MgGeO₃ (magnesium metagermanate), (110) surface slab, ~8 Å thick by PBEsol => computed bandgap 1.98 eV
Sr₂CaRuO₆ (space group Fm3̄m) by HSEsol (remark: not the ground state) => computed bandgap 0.00 eV
BaZnAl₃, (100) surface slab, ~13 Å thick by optB88-vdW => computed bandgap 0.00 eV
Cs₂PtH₄ (100) (space group P4₂/mnm), 12.2 Å thick layer by vdW-DF3-opt1 => computed bandgap 2.84 eV
InSbSnS (112̄0) (space group R3m), 4.8 Å thick layer by HSE06 => computed bandgap 1.58 eV
Ba₂LaRh (100) (space group P4/nmm), 12.3 Å thick layer by LDA => computed bandgap 0.00 eV
Co₄PdAl₅ (110) (space group P4/mmm), 6.0 Å thick layer by HISS => computed bandgap 0.00 eV
NaLuO₂ (space group R3̄m) by r²SCAN+rVV10 => computed bandgap 4.45 eV
WRu₅ (101̄0) (space group P6̄2m), 16.3 Å thick layer by r²SCAN => computed bandgap 0.00 eV
CsRb₂LaF₆ (010) (space group C2/m), 10.5 Å thick layer by HSE06 => computed bandgap 6.70 eV
VNICl3 (space group P-1) by r²SCAN+D3(BJ) => computed bandgap 1.30 eV
CaO₂ (calcium peroxide) (space group Pna2₁), (010) face, 5.4 Å thick layer by N12-SX => computed bandgap 2.84 eV
CdS (space group Pmmn), (010) surface, 6.4 Å film by HSE06 => computed bandgap 2.66 eV [observed: bulk CdS (P63mc): band gap = 2.5 eV (298 K)]
Li₆TaBiO₈ (space group Fmm2) by HSE06 => computed bandgap 3.89 eV
SrInAlGe2 (space group P3m1), (11-20) surface, 4.4 Å film by HSE06 => computed bandgap 0.88 eV
ordered LiBr₀.₅I₀.₅ (space group Cm) by LDA => computed bandgap 4.11 eV
Hf₄TaN₄ (001) (space group I4/m), 4.5 Å thick layer by HSE06 => computed bandgap 0.00 eV
Pb₃GeSi₁₄C₂ (space group Pm) by HSE06 => computed bandgap 0.00 eV
Ir₃Rh₃Pt₂Al₈ (space group Fmm2) by MS-PBEl => computed bandgap 0.00 eV
TaV₅Cr₂ (space group I4/mmm) by r²SCAN => computed bandgap 0.00 eV
CoCu₂Al₃ (space group P3m1) by HSE06 => computed bandgap 0.00 eV
Mg3Hf2 (space group R-3m), (11-20) surface, 11.1 Å film by r²SCAN => computed bandgap 0.00 eV
Pt₂Ni₃ (space group Pm) by HSE06 => computed bandgap 0.00 eV
Mn2NiAl3 (space group P4/mmm), (110) surface, 5.9 Å film by HSE06 => computed bandgap 0.00 eV
CaO (calcium oxide) (space group P6₃/mmc), (0001) face, 9.5 Å thick layer by HSE06 => computed bandgap 4.28 eV [observed: bulk CaO (Fm-3m): band gap = 7.0 eV]
B2 ScAu by HSEsol => computed bandgap 0.00 eV [observed: band gap = 0 eV (CsCl type, a metal, no gap)]
cubic ruthenium diselenide (001), 6.0 Å thick layer by HSE06@PBE => computed bandgap 1.34 eV [observed: bulk RuSe2 (Pa-3): optical gap = 1.0 eV (298 K)]
Sc₃Pd₂Zn (110) (space group P4/mmm), 9.3 Å thick layer by HSEsol => computed bandgap 0.00 eV
CsVO₃ (cesium metavanadate) (space group Pbcm), (010) face, 12.1 Å thick layer by HSE06 => computed bandgap 4.53 eV [observed: bulk CsVO3 (Pbcm): band gap = 3.1 eV (powder, 295 K, diffuse reflectance)]
ZrIr (space group Cmcm) by HISS => computed bandgap 0.00 eV
SnHgS2 (space group P-3m1) by TM (remark: doubtful: the gap is so narrow that the bands may be crossed or inverted) => computed bandgap 0.14 eV
BiSbGeO₅ (space group Cm) by GW (G0W0@r²SCAN) => computed bandgap 3.76 eV